Calculated properties

Crystal	Space group	System	Theory	Remark	Volume per atom [Å³/atom]	measured
GeSnO3	Amm2	-	LAK	-	13.6	-
barium iron tantalate	P4/mmm	pressurized to 12 GPa	MACE-MPA-0 (machine-learned potential)	-	13.0	-
NbRuCoAl	P4mm	-	r²SCAN	-	13.8	-
Si$_6$GeSn$_5$	Cm	-	SCAN	-	27.8	-
thallium monotelluride	I4/mcm	(100) in-plane biaxial strain of +2%	GGA-PBE	-	35.0	unstrained TlTe (I4/mcm): volume 32.37 Å³/atom (diffraction)
zinc-blende Sn$_{0.5}$Ge$_{0.5}$	-	-	GFN1-xTB (tight binding)	-	28.3	-
zinc-blende aluminum nitride	-	(001) in-plane biaxial strain of -1.6%	r²SCAN	-	10.3	unstrained AlN (P63mc): volume 10.43 Å³/atom (diffraction)
β-nickel monoaluminide	-	(111) in-plane biaxial strain of -0.75%	LDA	-	11.1	unstrained NiAl (Pm-3m): volume 11.96 Å³/atom (diffraction)
aluminum tantalate	P2/c	-	GGA-PBEsol	-	10.0	AlTaO4 (C2/m): volume 11.73 Å³/atom (diffraction)
germanium	Ia$\bar{3}$	(110) in-plane biaxial strain of +1.5%	GGA-PBEsol	-	21.4	unstrained Ge (Fd-3m): volume 22.64 Å³/atom (298 K, diffraction)
MgTiO3	C2/m	+3% biaxial strain in the (001) plane	MACE-MPA-0+D3(BJ) (machine-learned potential)	-	11.0	unstrained MgTiO3 (R-3): volume 10.25 Å³/atom (diffraction)
K2TeOF4	Cmcm	at 5 GPa	r²SCAN	-	15.1	K2TeOF4 (Cmcm) at ambient pressure: volume 17.95 Å³/atom (diffraction)
TaAl	P4/mmm	-	r²SCAN	-	16.6	-
K$_2$MgZrO$_4$	F$\bar{4}$3m	-	GGA-PBE	-	22.4	-
AuGa3	Pm-3n	at 10 GPa	r²SCAN	-	15.9	-
ordered KTa$_{0.5}$Nb$_{0.5}$O$_3$	P4/mmm	pressurized to 10 GPa	MACE-MPA-0 (machine-learned potential)	-	12.5	-
ordered CsCl$_{0.5}$Br$_{0.5}$	P4/mmm	(001) in-plane biaxial strain of +1.2%	LDA	-	34.4	-
ScAl3O6	P-3m1	-	GGA-PBEsol	-	9.7	-
VIrSi	P-62m	-	PET-OMat-S (machine-learned potential)	-	14.0	-
NaLaZr2O6	Pmma	Pmma order with 67% unlike pairs	GGA-PBEsol	-	13.4	-
Be$_4$TeO$_7$	F$\bar{4}$3m	-	MACE-MPA-0 (machine-learned potential)	-	9.4	volume 9.06 Å³/atom (diffraction)
CoNi$_4$Si$_{10}$	R$\bar{3}$m	-	LDA	-	12.7	-
ordered Cd$_{0.2}$Zn$_{0.8}$Se	I$\bar{4}$m2	-	SevenNet-0+D3(BJ) (machine-learned potential)	-	23.8	-
Ga$_4$ISe$_2$S	Cm	-	GGA-PBE	doubtful	28.3	-
Pb$_2$BiTaO$_6$	P4/mmm	-	r²SCAN	-	15.2	-
ordered Ta$_{1.5}$Nb$_{1.5}$Br$_8$	Cm	(001) in-plane biaxial strain of -0.5%	PBE+D3(BJ)	-	25.0	-
Fe$_3$MnPtNi	P3m1	-	LDA	-	11.4	-
ordered W$_{0.75}$Mo$_{0.25}$Se$_2$	P$\bar{6}$m2	-0.75% uniaxial strain parallel to [1$\bar{1}$00]	rev-vdW-DF2	-	20.5	-
PdNiSi$_2$	Pmm2	-2.25% uniaxial strain parallel to [001]	GGA-PBEsol	-	12.6	-
ordered Cd$_{0.5}$Zn$_{0.5}$S$_{0.5}$Se$_{0.5}$	P3m1	-	RPBE	-	25.7	-
β-germanium nitride	P6$_3$/m	-	LDA	-	12.5	-
anatase titanium dioxide	-	-	GFN1-xTB (tight binding)	-	10.2	volume 11.36 Å³/atom (diffraction)